Relaxed structures from a DFT study of anatase TiO2 (I41/amd) with Sn on 1.56% of the Ti sites (4.6×10²⁰ cm⁻³); periodic array of neutral dopants, at the undoped r2SCAN lattice

They can include metastable forms, forms that only their symmetry keeps from distorting, and reference structures, such as a clean host or a free molecule. Many lattices were held, and may come from another functional.

A doped cell (128 O, 1 Sn and 63 Ti atoms), relaxed in r2SCAN on the undoped crystal's lattice:
192
Lattice="-7.5551 -7.5551 9.58 -7.5551 7.5551 -9.58 7.5551 -7.5551 -9.58" pbc="T T T"
O 0.016 -0.944 -15.947
Ti -1.856 -0.944 -15.504
O 1.897 -2.835 -15.156
O -1.871 -2.84 -15.138
O -1.871 0.951 -15.138
O -1.885 -0.944 -13.546
Ti -1.89 -2.849 -13.158
Ti 1.885 -2.837 -13.172
Ti -1.89 0.96 -13.158
O -3.778 -2.838 -12.756
O -0.002 -2.843 -12.762
O -3.778 0.949 -12.756
O -5.666 -2.84 -11.174
O -1.889 -2.84 -11.174
O 1.887 -2.825 -11.189
O -5.666 0.951 -11.174
O -1.889 0.951 -11.174
O -5.667 4.725 -11.182
Ti -3.778 -6.612 -10.77
Ti -0.001 -6.608 -10.778
Ti -3.778 -2.834 -10.769
Ti 0.002 -2.833 -10.775
Ti -3.778 0.945 -10.769
O -3.778 -4.725 -10.366
O 0.006 -4.722 -10.371
O 3.778 -4.706 -10.397
O -3.778 -0.944 -10.369
O -0.003 -0.944 -10.372
O -3.778 2.836 -10.366
O -7.54 -6.607 -8.794
O -3.778 -6.611 -8.784
O -0.015 -6.607 -8.794
O 3.778 -6.543 -8.841
O -7.552 -2.833 -8.79
O -3.778 -2.833 -8.786
O -0.003 -2.833 -8.79
O -7.552 0.944 -8.79
O -3.778 0.944 -8.786
O -7.54 4.719 -8.794
Ti -3.778 -8.499 -8.372
Ti -7.556 -4.722 -8.382
Ti -3.778 -4.723 -8.379
Ti 0 -4.722 -8.382
Ti 3.778 -4.703 -8.384
Ti -7.556 -0.944 -8.386
Ti -3.778 -0.944 -8.382
Ti 0.001 -0.944 -8.386
Ti -7.556 2.834 -8.382
Ti -3.778 2.834 -8.379
Ti -7.536 6.611 -8.381
O -5.658 -8.499 -7.962
O -1.897 -8.499 -7.962
O -5.666 -4.719 -7.975
O -1.889 -4.719 -7.975
O 1.885 -4.707 -7.971
O -5.666 -0.944 -7.979
O -1.889 -0.944 -7.979
O -5.666 2.83 -7.975
O 1.821 -8.499 -7.923
O 5.734 -8.499 -7.924
O -3.778 -8.499 -6.384
O -0.016 -8.499 -6.367
O -7.555 -4.727 -6.394
O -3.778 -4.719 -6.393
O 0 -4.727 -6.394
O 3.778 -4.738 -6.4
O -7.558 -0.944 -6.399
O -3.778 -0.944 -6.396
O 0.003 -0.944 -6.399
O -7.555 2.839 -6.394
O -3.778 2.83 -6.393
O 3.778 -8.499 -6.321
Ti -5.661 -8.499 -5.973
Ti -1.894 -8.499 -5.973
Ti -9.441 -4.721 -5.987
Ti -5.666 -4.724 -5.99
Ti -1.889 -4.724 -5.99
Ti 1.886 -4.721 -5.987
Ti -9.446 -0.944 -5.995
Ti -5.667 -0.944 -5.996
Ti -1.888 -0.944 -5.996
Ti -9.441 2.832 -5.987
Ti -5.666 2.835 -5.99
Ti 1.856 -8.499 -5.924
O -1.897 -10.39 -5.576
O 1.871 -10.395 -5.558
O -5.658 -6.609 -5.576
O -1.897 -6.609 -5.576
O 1.871 -6.604 -5.558
O -9.447 -2.834 -5.583
O -5.673 -2.833 -5.591
O -1.882 -2.833 -5.591
O 1.892 -2.834 -5.583
O -9.447 0.945 -5.583
O -5.673 0.944 -5.591
O -1.882 0.944 -5.591
O -5.672 -8.499 -3.99
O -1.883 -8.499 -3.99
O 1.885 -8.499 -3.966
O -9.453 -4.713 -3.992
O -5.676 -4.72 -4.003
O -1.879 -4.72 -4.003
O 1.898 -4.713 -3.992
O -9.452 -0.944 -4.007
O -5.671 -0.944 -4.009
O -1.884 -0.944 -4.009
O -9.453 2.825 -3.992
O -5.676 2.831 -4.003
Ti -1.885 -10.392 -3.592
Ti 1.89 -10.404 -3.578
Ti -5.67 -6.607 -3.592
Ti -1.885 -6.607 -3.592
Ti 1.89 -6.595 -3.578
Ti -9.449 -2.828 -3.592
Ti -5.682 -2.832 -3.607
Ti -1.873 -2.832 -3.607
Ti 1.894 -2.828 -3.592
Ti -9.449 0.939 -3.592
Ti -5.682 0.943 -3.607
Ti -1.873 0.943 -3.607
O -3.778 -10.394 -3.195
O 0.002 -10.398 -3.182
O -7.557 -6.601 -3.182
O -3.778 -6.605 -3.195
O 0.002 -6.601 -3.182
O -11.333 -2.825 -3.178
O -7.564 -2.824 -3.193
O -3.778 -2.836 -3.219
O 0.008 -2.824 -3.193
O -11.333 0.936 -3.178
O -7.564 0.935 -3.193
O -3.778 0.948 -3.219
O -1.887 -10.38 -1.609
O -5.668 -6.619 -1.609
O -1.887 -6.619 -1.609
O -5.673 -2.851 -1.627
O -1.882 -2.851 -1.627
O -9.443 -2.83 -1.602
O -13.222 0.941 -1.602
O -9.443 0.941 -1.602
O -5.673 0.962 -1.627
O -1.882 0.962 -1.627
Ti -3.778 -2.866 -1.261
Ti -3.778 0.977 -1.261
Ti 0.001 -14.163 -1.198
Ti -3.778 -10.383 -1.212
Ti -0.002 -10.388 -1.195
Ti -7.553 -6.611 -1.195
Ti -3.778 -6.616 -1.212
Ti -0.002 -6.611 -1.195
Ti -11.333 -2.831 -1.19
Ti -7.556 -2.836 -1.198
Ti 0.001 -2.836 -1.198
O -3.778 -0.944 -0.864
O -0.006 -12.277 -0.791
O -3.778 -8.499 -0.801
O 0.003 -8.499 -0.792
O -7.55 -4.722 -0.791
O -3.778 -4.738 -0.818
O -0.006 -4.722 -0.791
O -11.333 -0.944 -0.782
O -7.539 -0.944 -0.785
O -0.016 -0.944 -0.785
O -3.778 -2.901 0.739
O -3.778 -10.38 0.777
O -7.558 -6.611 0.79
O -3.778 -6.619 0.777
O -11.333 -2.833 0.796
O -7.57 -2.836 0.786
Ti -3.778 -8.499 1.187
Ti -7.555 -4.721 1.197
Ti -3.778 -4.741 1.196
Ti -7.574 -0.944 1.199
Sn -3.778 -0.944 1.197
O -1.885 -12.262 1.609
O -5.666 -8.499 1.599
O -1.889 -8.499 1.599
O -9.444 -4.725 1.605
O -5.67 -4.737 1.609
O -1.885 -4.737 1.609
O -3.778 -8.499 3.177
O -7.555 -4.716 3.186
O -3.778 -4.706 3.18
Ti -5.664 -8.499 3.585
Ti -9.444 -4.72 3.59
Ti -5.669 -4.723 3.593
O -5.663 -6.61 3.997
O -5.658 -8.499 5.573
O -9.434 -4.724 5.577
O -5.657 -4.73 5.588
Ti -5.661 -6.616 5.987
O -7.547 -6.62 6.387
